Q: What does AM05+SOC give for MgMnSi [P4/nmm]?
A: The electronic density of states near the Fermi level (within about 0.2 eV) is 0.519 states/eV per atom, the maximum site-projected spin moment is 1.800 μB and the largest orbital moment magnitude on any atom is 0.025 μB.

Task: estimate the GGA-PBEsol result for vacancy-ordered double perovskite Cs2PtCl6 [Fm-3m] (+1.6% uniaxial strain along [110], other dimensions held) (remark: without LO-TO splitting).
Answer: maximum zone-center phonon frequency (no LO-TO splitting) 333 1/cm
As measured, unstrained Cs2PtCl6 (Fm-3m) has a highest zone-centre phonon of 335 cm⁻¹ (powder, Raman).

Task: estimate the GGA-PBEsol result for CoPtPd2 [Pmm2].
Answer: ν$_{VRH}$ 0.324, polycrystalline P-wave velocity 4.970 km/s, polycrystalline transverse sound velocity 2.537 km/s and elastic Debye temperature θ$_{D}$ 352.6 K

Task: estimate the HSE06@PBE result for ordered Mg$_{0.75}$Cd$_{0.25}$F$_{2}$ [Cmmm].
Answer: calculated band gap 7.01 eV

Q: What does PBEsol+SOC give for RhNi$_{3}$Cu$_{4}$ [I4/mmm]?
A: The total magnetic moment per atom is 0.17 Bohr magnetons per atom.

Q: What does HSE give for β-Zn$_{2}$P$_{2}$O$_{7}$ [C2/m] (remark: doubtful: it includes the strain energy of another functional's geometry)?
A: The ΔE$_{f}$ is -2.15 eV/atom.
When Zn2P2O7 (C2/c) is measured, the formation enthalpy is -600 kcal/mol (single crystal, 298.15 K).

Q: What does GGA-PBEsol give for SrMgAg$_{5}$ [I$\bar{4}$m2]?
A: The electronic density of states near the Fermi level (within about 0.2 eV) is 0.395 states/eV per atom, the G$_{VRH}$ is 25.60 GPa, the VRH-averaged elastic modulus E is 68.63 GPa, the C$_{11}$ is 104.1 GPa, the C$_{12}$ is 67.50 GPa and the C$_{13}$ is 43.10 GPa.

Task: estimate the HSE result for Sr$_{2}$PdH$_{4}$ [I4/mmm].
Answer: calculated band gap 1.33 eV

Task: estimate the HSE result for Pd5Cu3 [P4/mmm].
Answer: electronic density of states near the Fermi level (within about 0.2 eV) 0.413 states/eV per atom

Task: estimate the HSE result for ScCu$_{2}$Co [P4/mmm].
Answer: calculated band gap 0.00 eV

Q: What does SevenNet-0 (machine-learned potential) give for Nb$_{4}$Co$_{5}$Ni$_{3}$ [Pm]?
A: The average volume per atom is 12.9 A^3/atom.

Task: estimate the GGA-PBEsol result for VFe$_{2}$Pd$_{6}$ [Fmmm] (uniaxial [001] strain of -3%, laterally clamped) (remark: doubtful).
Answer: total magnetic moment per atom 0.59 Bohr magnetons per atom

Q: What does HSE06+D3(BJ) give for Ge$_{6}$H$_{22}$N$_{2}$O$_{6}$P$_{2}$ [P2$_{1}$/c]?
A: The calculated E$_{g}$ (direct) is 4.753 eV.

Q: What does PET-MAD-S 1.6 (machine-learned potential) give for Mg5Ag6Cd [Immm]?
A: The softest optical mode frequency at q = 0 (negative if unstable) is 35.81 1/cm.

Q: What does HSE06+D3 give for C2H6ISb [Pbca]?
A: The average volume per atom is 15.3 A^3/atom.

Task: estimate the SevenNet-l3i5 (machine-learned potential) result for HfTe3Se [Ama2].
Answer: ΔE$_{f}$ -0.61 eV/atom

Task: estimate the GGA-PBEsol result for BaLi$_{4}$Se$_{3}$ [Cmcm].
Answer: average volume per atom 21.2 A^3/atom

Q: What does MACE-MPA-0 (machine-learned potential) give for Sc$_{4}$AsTe$_{2}$Se [I4/mmm]?
A: The incompressibility is 65 GPa.

Task: estimate the GGA-PBEsol result for Ba$_{2}$GaNbO$_{6}$ [P4/mmm] (under uniaxial strain of -0.8% in the [100] direction) (remark: doubtful).
Answer: electron band mass 0.41 m0

Task: estimate the evGW0@r²SCAN result for K$_{4}$CdCl$_{6}$ [R$\bar{3}$c] (under biaxial strain of +3% in the (0001) plane, other dimensions fixed).
Answer: calculated E$_{g}$ (direct) 7.277 eV

Q: What does rMS-RPBEl give for Ti$_{2}$WAl$_{2}$ [C2/m] (under biaxial strain of +2.4% in the (001) plane, other dimensions fixed)?
A: The electronic density of states near the Fermi level (within about 0.2 eV) is 0.750 states/eV per atom.

Task: estimate the r²SCAN result for Hf2RePt [P4/mmm].
Answer: average volume per atom 17.7 A^3/atom

Q: What does GGA-PBEsol give for Y4AlAs5 [I4/m]?
A: The average volume per atom is 22.9 A^3/atom.

Q: What does PET-OMat-S (machine-learned potential) give for CoNi$_{2}$Ge$_{4}$ [R$\bar{3}$m]?
A: The C$_{44}$ is 77.69 GPa, the ν$_{VRH}$ is 0.336, the polycrystalline P-wave velocity is 5.074 km/s, the polycrystalline transverse sound velocity is 2.524 km/s and the elastic Debye temperature θ$_{D}$ is 344.7 K.

Q: What does r²SCAN give for Ca$_{2}$ScTaO$_{6}$ [P4/mmm]?
A: The lattice parameter a is 4.000 angstrom, the c-axis length is 8.085 angstrom, the mass per unit volume is 5.161 g/cm³ and the mean nearest-neighbor separation is 2.107 angstrom.

Task: estimate the TASK result for V$_{2}$Rh$_{3}$ [Immm].
Answer: electronic density of states near the Fermi level (within about 0.2 eV) 0.934 states/eV per atom

Task: estimate the HSE result for LuScC$_{3}$N$_{6}$ [Cm].
Answer: calculated band gap 3.19 eV

Task: estimate the DFT-LDA result for ScCrO$_{4}$ [I4$_{1}$/amd] (FM state).
Answer: electronic density of states near the Fermi level (within about 0.4 eV) 0.441 states/eV per atom, spin polarization around the Fermi energy 78.86 % and maximum site-projected spin moment 0.819 μB

Task: estimate the LAK result for Co$_{4}$PtAl$_{5}$ [P4/mmm].
Answer: electronic density of states near the Fermi level (within about 0.2 eV) 0.261 states/eV per atom

Task: estimate the r²SCAN result for Fe$_{2}$S$_{3}$ [C2/m] (remark: doubtful).
Answer: average volume per atom 16.7 A^3/atom

Q: What does mBJ give for H$_{4}$MnO$_{2}$Cl$_{2}$ [C2/m] (under uniaxial strain of +1.5% in the [001] direction) (remark: not the ground state)?
A: The maximum site-projected spin moment is 4.536 μB.

Task: estimate the SCAN result for Ni$_{4}$PtAl$_{5}$ [P4/mmm] (remark: doubtful: it includes the strain energy of another functional's geometry).
Answer: ΔE$_{f}$ -0.87 eV/atom